First-principles data

Formula & Space group & System & Functional & Result & measured \\
\hline
hexagonal LiO & - & (11-20) surface plane, 4.7 Å film & HSE06@PBE & theoretical minimum direct energy gap 4.135 eV & bulk LiO (P63/mmc): optical gap = 3.0 eV (powder, 295 K, UV/Vis diffuse reflectance) \\
GaAlNP & R3m & (11-20) surface plane, 10.3 Å film & GGA-PBEsol & electron affinity 4.40 eV & - \\